Simulation summary

Measurements on Lu2O3 (Ia-3) find a band gap of 5.5 eV (optical edge). Measurements on Lu2O3 (bcc, Ia-3) find a density of 9.42 g/cm³. Within HSE06, monoclinic lutetium oxide is found to have a calculated Eg^dir of 5.69 eV, a calculated density of 10.19 g/cm3 and an E_compound − E_competing phases of 56 meV/atom.
tetragonal Cu2BeGeS4 in I-42m, no. 121 was studied in HSE06, where its calculated Eg^dir equals 1.73 eV, its bandgap calculated with spin–orbit coupling (SOC) equals 1.64 eV, its calculated density equals 4.03 g/cm3 and its E_compound − E_competing phases equals 18 meV/atom.